First-principles data

We ran vdW-DF-C09 on orthorhombic InBNP [Pmm2, No. 25] and found that its theoretical band-gap energy is 0.00 eV.

When CuSe2NbO7 [Cmcm] is calculated with LDA, the theoretical band-gap energy is 0.32 eV.

We ran PBEsol on monoclinic ordered WGe0.5Si1.5 [Cm, No. 8] (uniaxial strain ε = +2% along [001]) and found that its theoretical band-gap energy is 0.00 eV.

We ran r²SCAN on orthorhombic BeIBr [Ima2, No. 46] and found that its theoretical band-gap energy is 5.15 eV.

When monoclinic Ga6AlP2As5 [Cm, No. 8] is calculated with revPBE+D3(BJ), the theoretical band-gap energy is 0.79 eV.

When trigonal Ga2AlBAs4 [P3m1, No. 156] is calculated with HSE06, the theoretical band-gap energy is 0.60 eV.

When zinc-blende TiC [F-43m] is calculated with revPBE, the theoretical band-gap energy is 0.48 eV.

We ran SCAN on trigonal ordered Si1.5Ge0.5C [P3m1, No. 156] and found that its theoretical band-gap energy is 0.00 eV.

When monoclinic CdBe3Te4 [Cm, No. 8] is calculated with LAK, the theoretical band-gap energy is 2.18 eV.

We ran WC on rhombohedral ZnSnO3 [R32, No. 155] and found that its theoretical band-gap energy is 1.13 eV. When ZnSnO3 (phase not stated) is measured, the band gap is 3.5 eV (1e+20 carriers per cm³).

When tetragonal Sc3GaAlN5 [I4mm, No. 107] is calculated with PBE0, the theoretical band-gap energy is 2.14 eV.

We ran HSE06 on orthorhombic ordered Ge0.5Si0.5O2 [C222_1, No. 20] and found that its theoretical band-gap energy is 6.34 eV.

When an atomically thin sheet of MoSe2 (both in-plane lattice constants changed by +3%) is calculated with PBEsol, the theoretical band-gap energy is 0.00 eV.

When tetragonal LaCuOS [P4/nmm, No. 129] is calculated with HSEsol, the theoretical band-gap energy is 2.80 eV. Experiment gives LaCuOS (P4/nmm) a band gap of 3.1 eV (298 K).

We ran HSE06 on monoclinic GeCO4 [C2, No. 5] (under 5 GPa) and found that its theoretical band-gap energy is 4.97 eV.

When tetragonal ordered Ge0.9Si0.1 [I-4m2, No. 119] (biaxial ε_∥ = +2.4%, (001) plane) is calculated with HSE06, the theoretical band-gap energy is 0.53 eV.

When PbC5 [P3m1] is calculated with optB88-vdW, the theoretical band-gap energy is 0.00 eV.

We ran HSE06 on a sheet of PbTiBr6 (+0.8% uniaxial strain along a shortest lattice vector) and found that its theoretical band-gap energy is 2.37 eV.

We ran PBEsol on TlInSeTe [Ima2] (+1% biaxial strain in the (010) plane) and found that its theoretical band-gap energy is 0.33 eV.

We ran PW91 on orthorhombic SnSi2O6 [C222, No. 21] (cell parameters taken from TiSi2O6) and found that its theoretical band-gap energy is 3.34 eV.

We ran B3LYP on rhombohedral LaNaO2 [R-3m, No. 166] and found that its theoretical band-gap energy is 3.67 eV.

We ran PBE0@PBE on tetragonal Ga4NP3 [P-4m2, No. 115] (shear strain of +6.75% between the [100] and [001] directions) and found that its theoretical band-gap energy is 1.79 eV.

When tetragonal Mg2GeSiP4 [I-4, No. 82] (under 10 GPa) is calculated with HSE06@PBE, the theoretical band-gap energy is 0.86 eV.

We ran PBE0@PBE on trigonal ordered InSe0.75S0.25 [P3m1, No. 156] (biaxial ε_∥ = -2.4%, (0001) plane) and found that its theoretical band-gap energy is 2.15 eV.

When gamma-Si3N4 is calculated with HSE06@PBE, the theoretical band-gap energy is 4.77 eV. Experiment gives it a band gap of 4.85 eV (powder, soft X-ray emission and absorption).

When a sheet of In3GaTe4 (+1.5% biaxial strain in its plane) is calculated with HSE06, the theoretical band-gap energy is 1.65 eV.

When hexagonal TiCoSi [P-62m, No. 189] (uniaxial strain ε = -1% along [1-100]) is calculated with PBE, the theoretical band-gap energy is 0.00 eV.

When monoclinic ordered P2Se0.5S2.5 [Cm, No. 8] (under 0.5 GPa) is calculated with PBEsol+D3(BJ), the theoretical band-gap energy is 0.00 eV.

When In2SSe2 [P-3m1] (+1% biaxial strain in the (0001) plane) is calculated with mBJ, the theoretical band-gap energy is 1.02 eV.

When monoclinic TiSi2O6 [C2, No. 5] is calculated with PBE, the theoretical band-gap energy is 4.20 eV.

We ran PBE on orthorhombic ScHf2Nb [Pmm2, No. 25] ((001) biaxial strain, ε_∥ = -3%, ε_⊥ = 0) and found that its theoretical band-gap energy is 0.00 eV.

When rhombohedral YSc2InN4 [R-3m, No. 166] (biaxial ε_∥ = -1%, (10-10) plane) is calculated with PBEsol, the theoretical band-gap energy is 0.61 eV.